DFT results

| Crystal | Space group | Case | experiment | Method | Remark | Result |
|---|---|---|---|---|---|---|
| Co₂Pt₂NiAl | C2/m, No. 12 | magnetic configuration: parallel | - | vdW-DF2 | - | volume per atom 14.1 Å³ per atom |
| Cu₁₀AlPt | P6̄2m, No. 189 | - | - | MACE-MPA-0 (machine-learned potential) | - | bulk modulus K 137 GPa |
| Cs₂IrCl₄IBr | I4mm, No. 107 | - | - | revTPSS | doubtful: the smearing may have much effect on the result | total magnetic moment per atom 0.12 Bohr magnetons per atom |
| YCd4 | Pmma | - | - | PBEsol | - | minimum optical phonon frequency ω_min at the Γ point (imaginary modes negative) 41.48 cm-1 |
| Cd₆S₄SeTe | Cm, No. 8 | - | - | PBEsol | - | formation energy from the elements -0.57 eV per atom |
| VNbC₂ | P6̄m2, No. 187 | at 5 GPa | - | r2SCAN | - | volume per atom 9.9 Å³ per atom |
| layered LiCrO₂ | R3̄m, No. 166 | spin-polarized, FM | LiCrO2 (R-3m): ordered moment 2.68 μB (for Cr, neutron diffraction) | PBE0 | - | largest on-site spin moment 2.891 μ_B |
| NaBeP | P6₃/mmc, No. 194 | - | - | r2SCAN | - | calculated lowest direct bandgap 2.310 eV |
| B₂Br₃I₃ | Pm, No. 6 | at 2 GPa | - | r2SCAN | - | calculated Eg 3.11 eV |
| CoCuInSb | P2/m, No. 10 | - | - | r2SCAN | - | volume per atom 17.6 Å³ per atom |
| Fe₂PtGa₃ | P4/mmm, No. 123 | - | - | r2SCAN | doubtful: it relaxed to a cell whose proportions differ from the given one's by over 8% | density of states within about 0.2 eV of the Fermi energy 0.452 states/eV per atom; spin polarization near the Fermi level -24.95 %; largest on-site spin moment 2.347 μ_B |
| FeIr2Zn | R-3m | spins parallel | - | LDA | - | density of states within about 0.4 eV of the Fermi energy 0.835 states/eV per atom; spin polarization near the Fermi level 4.59 %; largest on-site spin moment 2.290 μ_B |